Within PBEsol, a sheet of Bi2Se3 (+0.8% biaxial strain in its plane) is found to have an energy relative to the unstrained cell of 0.483 meV/atom and a mean in-plane stress, positive in tension of 0.253 N/m.

Within PBE, PtZrSi2 (Pmn21) (under biaxial strain of +2.4% in the (010) plane) is found to have a volume of 16.3 Å³ per atom.

Within r2SCAN, ordered GeSe0.5Te0.5 (Cm) is found to have a shortest distance from Te to its first shell of neighbours of 2.779 Å and a longest distance from Te to its first shell of neighbours of 3.408 Å.

A two-dimensional crystal of MoS3 was studied in LDA, where its ionization potential equals 6.17 eV.

MgSiO3 (C2/m) was studied in HSE06@PBE, where its calculated smallest direct gap equals 6.611 eV. In the lab, MgSiO3 (enstatite, Pbca) shows a band gap of 8.8 eV (300 K, normal-incidence specular reflectance).

SnHfSSe3 (P3m1) (at p = 4.5 GPa) was studied in LDA, where its volume equals 21.1 Å³ per atom.

cubic ZrBaO3 was studied in r2SCAN, where its volume equals 14.9 Å³ per atom. In the lab, it shows a volume of 14.73 Å³/atom (diffraction).

ordered Ge0.25Si0.75 (Cm) (uniaxial [100] strain of -0.5%) was studied in GFN1-xTB (tight binding), where its volume equals 22.5 Å³ per atom.

VGaO4 (Cmmm) was studied in PBEsol, where its calculated band gap equals 0.41 eV.

Within rev-vdW-DF2, Hf2PbBaO6 (P4/mmm) is found to have a mean electron mass of 0.67 electron masses.

VWS4 (P-6m2) (uniaxial [1-100] strain of +1%) was studied in PBE+D3(BJ), where its mean transverse strain equals -0.161 %.

Within spline MEAM (force field), Mo (at p = 4 GPa) is found to have a volume of 15.6 Å³ per atom. Measurements on Mo (Im-3m) at ambient pressure find a volume of 15.59 Å³/atom (diffraction).

Sn3ZrS8 (R-3m) was studied in LDA (VWN), where its hole mass (harmonic mean over directions) equals 0.942 m_e.

Within SevenNet-l3i5 (machine-learned potential), MnPdCoFe (Pmmm) (remark: doubtful: it relaxed to a cell whose proportions differ from the given one's by over 8%; without LO-TO splitting) is found to have a top optical phonon of 257 cm⁻¹.

cubic ZrCoF6 was studied in r2SCAN+rVV10, where its density of states within about 0.2 eV of the Fermi level equals 0.960 states/eV per atom, its spin polarisation near the Fermi level equals -100 % and its largest spin moment on one atom equals 2.635 μB.

ordered GaP0.75As0.25 (P-4m2) was studied in SevenNet-l3i5 (machine-learned potential), where its lowest optical phonon at the zone centre (negative if imaginary) equals 74.70 cm⁻¹.

AlCoMoTi (F-43m) was studied in PBE, where its lowest optical phonon at the zone centre (negative if imaginary) equals 139.9 cm⁻¹.

Within WC, Ta2S5 (Cmmm) is found to have a density of states within about 0.2 eV of the Fermi level of 0.564 states/eV per atom.

Within LDA+SOC, cubic perovskite TaNaO3 (at p = 16 GPa) (remark: doubtful) is found to have a hole mass (harmonic mean over directions) of 1.534 m_e.

Within PBE, Bi2HfSrSb4 (P4/mmm) (at p = 4 GPa) is found to have a volume of 27.0 Å³ per atom.

Within PBE, Pb3ZrTi2O9 (Cmmm) (at 4 GPa) is found to have a mean electron mass of 0.68 electron masses.

CoRh (R-3m) (under biaxial strain of +1.5% in the (0001) plane) was studied in PBE, where its strain normal to the (0001) plane equals -0.814 %.

NaSb2NbO6 (P4mm) (at p = 4 GPa) was studied in HSE06@PBE, where its calculated smallest direct gap equals 2.262 eV.

VCuKN2 (P-4m2) was studied in PBEsol, where its net moment equals 0.17 μB per atom.

h-BN (under biaxial strain of +3% in the (0001) plane) was studied in HSE06@PBE, where its calculated smallest direct gap equals 4.621 eV. Experimentally, BN (hexagonal (layered), P63/mmc) has a smallest direct gap of 6.42 eV (film, 300 K, photocurrent excitation spectroscopy).

B2 ZnAu ((001) plane strained biaxially by +2%, remaining dimensions unchanged) was studied in PBE, where its density of states within about 0.2 eV of the Fermi level equals 0.250 states/eV per atom, its mean Fermi velocity equals 14.47 10⁵ m/s, its energy relative to the unstrained cell equals 7.771 meV/atom and its mean in-plane stress, positive in tension equals 4.039 GPa.

ordered InP0.8As0.2 (I-4m2) (under biaxial strain of +1.5% in the (001) plane) was studied in r2SCAN, where its mean electron mass equals 0.05 electron masses.

ordered Mg0.5Zn0.5O (P-4m2) (under biaxial strain of -2% in the (001) plane) was studied in LDA, where its lowest optical phonon at the zone centre (negative if imaginary) equals 173.6 cm⁻¹, its mean electronic relative permittivity equals 3.694, its long-wavelength refractive index (mean over directions) equals 1.922 and its birefringence (extraordinary less ordinary index) equals -0.034.

MoCrN2 (Pmm2) (under biaxial strain of +1% in the (001) plane) was studied in PBE, where its density of states within about 0.2 eV of the Fermi level equals 0.670 states/eV per atom, its mean Fermi velocity equals 3.370 10⁵ m/s, its energy relative to the unstrained cell equals 4.252 meV/atom and its mean in-plane stress, positive in tension equals 7.491 GPa.

TaCrTe4 (P2/m) was studied in LDA (VWN), where its density of states within about 0.2 eV of the Fermi level equals 0.453 states/eV per atom, its spin polarisation near the Fermi level equals -2.41 % and its largest spin moment on one atom equals 2.581 μB.

Within GW (G0W0@PBE), ε-FeSi (remark: doubtful: the step to a band edge, which was taken from another method's bands, may not hold here) is found to have a calculated smallest direct gap of 0.213 eV. In the lab, it shows a smallest direct gap of 0.07 eV (cubic FeSi (B20), single crystal, 7 K, spectroscopic ellipsometry).

Within PET-OMAD-S (machine-learned potential), SnCd2Se3 (I4/mmm) is found to have a volume of 23.6 Å³ per atom.